Simulation summary

We ran DFT (PBE) on VRuO4 in Cmmm and found that its E_form is -1.7 eV atom⁻¹. We ran r2SCAN+rVV10 on PbSb2Te4 in R-3m and found that its E_form is -0.2 eV atom⁻¹. When Fe2CoAu in Pmmm is calculated with DFT (PBEsol), the E_form is 0.1 eV atom⁻¹. In experiments on Co2Al5 (P63/mmc), the formation enthalpy is -70 kcal/mol (298 K). We ran PET-OMat-S (machine-learned potential) on Co2Al5 in C2/m and found that its E_form is -0.3 eV atom⁻¹. Measurements on PtPb (P63/mmc) find a formation enthalpy of -0.36 eV per atom (give or take 0.034, by direct synthesis calorimetry). We ran DFT-LDA on NiAs-type PtPb (remark: doubtful: it includes the strain energy of another functional's geometry) and found that its E_form is -0.2 eV atom⁻¹. In the lab, InP (F-43m) shows a formation enthalpy of -75 kJ/mol (298 K, thermochemical tables). We ran DFT (PBE) on wurtzite indium(III) phosphide and found that its E_form is -0.3 eV atom⁻¹. When Ga2Al2SbAs3 in Cm is calculated with DFT-LDA (remark: doubtful: it includes the strain energy of another functional's geometry), the E_form is -0.3 eV atom⁻¹. We ran PET-MAD-S 1.6 (machine-learned potential) on Ag2In5 in C2/m and found that its E_form is 0.0 eV atom⁻¹.